Formula	Space group	System	Method	Volume per atom [Å^3/atom]	lab value
monoclinic CaPb₂SnTe₄	P2/m, monoclinic	uniaxial strain ε = -1.2% along [001]	WC	32.3	-
tetragonal ordered Mo₀.₅W₀.₅O₃	P4/n, tetragonal	-	HSE06 hybrid DFT	13.8	-
hexagonal InSn	P6₃/mmc, hexagonal	-	HSE06 hybrid DFT	29.1	-
monoclinic Bi₂CrCuO₆	C2/m, monoclinic	-	r2SCAN meta-GGA	12.2	-
tetragonal Br₂Cl₄K₂Mo	I4/mmm, tetragonal	-	r2SCAN meta-GGA	28.8	-
orthorhombic AlAs₂B₂P	Imm2, orthorhombic	at p = 15 GPa	PET-MAD-S 1.6 (machine-learned potential)	14.1	-
LaLu2F3At6	Cm	-	HSE06+D3(BJ)	28.7	-
L21 AlNi₂Ta	-	-	AM05	12.9	-
Nb2Ni2SiGe	Imma	-	HSE06 hybrid DFT	13.7	-
cubic MgO₂	-	uniaxial strain ε = -3% along [001]	HSE06 hybrid DFT	9.3	-
tetragonal GeS₂	I4̄2d, tetragonal	-	r2SCAN meta-GGA	24.1	volume = 22.88 Å³/atom (diffraction)
rhombohedral MgPb₂Se₅Sn₂	R3m, rhombohedral	-	r2SCAN+rVV10+SOC	26.4	-
tetragonal ScSnY	P4/nmm, tetragonal	-	vdW-DF-cx	25.6	-
rhombohedral ordered Ba₀.₅Sr₀.₅SeO₃	R3̄, rhombohedral	-	DFT-LDA	17.0	-
tetragonal scheelite BiO₄V	-	-3% isotropic strain within the (110) plane	PET-OMAD-S+D3(BJ) (machine-learned potential)	11.9	unstrained BiO4V (Pbcn): volume = 13.44 Å³/atom (diffraction)
ZrIr2Pd	P4/mmm	-	r2SCAN meta-GGA	15.6	-
beta-GaSe	-	uniaxial strain ε = -0.75% along [11̄00]	PET-OMat-S+D3(BJ) (machine-learned potential)	24.4	unstrained GaSe (P63/mmc): volume = 24.24 Å³/atom (diffraction)
tetragonal AlCInZr₂	P4/mmm, tetragonal	-	GGA-PBEsol	17.0	-
tetragonal As₂Ga₂InP	I4̄m2, tetragonal	-	PET-OMat-S+D3(BJ) (machine-learned potential)	23.7	-
tetragonal Al₆CuGeLa₂	P4mm, tetragonal	-	GGA-PBEsol	19.7	-
trigonal AsP	P3̄m1, trigonal	at p = 6 GPa	DFT-LDA	17.8	-
orthorhombic InO₄V	-	-	PBEsol+U	13.6	volume = 13.53 Å³/atom (diffraction)
tetragonal ordered In₀.₈Ga₀.₂As₀.₈Sb₀.₂	I4̄m2, tetragonal	+1.5% isotropic strain within the (001) plane	PET-OMAD-S (machine-learned potential)	28.6	-
rhombohedral Al₂B₄Hf₃	R32, rhombohedral	uniaxial strain ε = +1.6% along [11̄00]	GGA-PBEsol	12.3	-